At the HSE06 level, stannite Cu<sub>2</sub>CdGeSe<sub>4</sub> (I-42m) ((001) biaxial strain, ε<sub>∥</sub> = +2%, ε<sub>⊥</sub> = 0) shows a computed smallest valence-to-conduction band gap at the same k-point of 0.698 eV. When unstrained Cu2CdGeSe4 (I-42m) is measured, the band gap is 1.14 eV (powder, external quantum efficiency edge).

According to r²SCAN, triclinic Cu<sub>4</sub>P<sub>3</sub>S<sub>4</sub> (P-1) has a computed smallest valence-to-conduction band gap at the same k-point of 1.425 eV.

According to r2SCAN0, wurtzite MgTe has a computed smallest valence-to-conduction band gap at the same k-point of 4.410 eV. As measured, MgTe (P63mc) has a band gap of 3.49 eV (β, wurtzite, direct).

At the PBEsol level, monoclinic Pb<sub>2</sub>Zr<sub>3</sub>O<sub>8</sub> (C2/m) (+0.5% isotropic strain within the (010) plane) shows a computed smallest valence-to-conduction band gap at the same k-point of 3.221 eV.

According to B3LYP, monoclinic ordered K<sub>1.5</sub>Na<sub>0.5</sub>AuAs (Pm) (P = 2 GPa) has a computed smallest valence-to-conduction band gap at the same k-point of 1.966 eV.

According to HSE06, tetragonal ordered Cs<sub>0.25</sub>K<sub>0.25</sub>Na<sub>0.5</sub>ZnP (I4mm) has a computed smallest valence-to-conduction band gap at the same k-point of 1.187 eV.

According to HSE06, pyrite-type GeN<sub>2</sub> ((001) biaxial strain, ε<sub>∥</sub> = +1%, ε<sub>⊥</sub> = 0) has a computed smallest valence-to-conduction band gap at the same k-point of 4.122 eV.

According to HSE06, triclinic C<sub>18</sub>H<sub>4</sub>I<sub>4</sub>N<sub>4</sub>S<sub>4</sub> (P-1) (P = 2 GPa) has a computed smallest valence-to-conduction band gap at the same k-point of 2.039 eV.

According to TPSS, cubic BN (-1% isotropic strain within the (111) plane) has a computed smallest valence-to-conduction band gap at the same k-point of 9.093 eV. In experiments on BN (hexagonal (h-BN), P63/mmc), the smallest direct gap is 6.4 eV (film, 300 K, photocurrent spectroscopy).

According to r2SCAN+rVV10, Ne (Fm-3m) (at 4 GPa) has a computed smallest valence-to-conduction band gap at the same k-point of 14.10 eV. When Ne (solid, Fm-3m) at ambient pressure is measured, the band gap is 21.58 eV.

At the HLE17 level, Zn3SeTe2 (C222) shows a computed smallest valence-to-conduction band gap at the same k-point of 0.933 eV.

At the rSCAN level, SrB2S4 (R-3) (+3% biaxial strain in the (0001) plane) shows a computed smallest valence-to-conduction band gap at the same k-point of 3.357 eV.

At the HSE06 level, beta-TaNO (P2<sub>1</sub>/c) (+0.75% shear, axes [001] and [010]) shows a computed smallest valence-to-conduction band gap at the same k-point of 3.391 eV, an energy relative to the unstrained structure of 0.224 meV/atom and a stress in shear of 0.901 GPa. As measured, unstrained TaNO (P21/c) has a smallest direct gap of 2.67 eV (powder, optical).

According to HSE06, orthorhombic ordered Fe<sub>2</sub>Si<sub>1.5</sub>Ge<sub>1.5</sub> (C222) has a computed smallest valence-to-conduction band gap at the same k-point of 0.756 eV.

At the LDA level, orthorhombic PNO (I2<sub>1</sub>2<sub>1</sub>2<sub>1</sub>) shows a computed smallest valence-to-conduction band gap at the same k-point of 5.518 eV.

According to DD-r2SCANH, cubic ScAlBr<sub>6</sub> (Fm-3m) (with the lattice vectors of ScGaBr<sub>6</sub>) has a computed smallest valence-to-conduction band gap at the same k-point of 3.318 eV.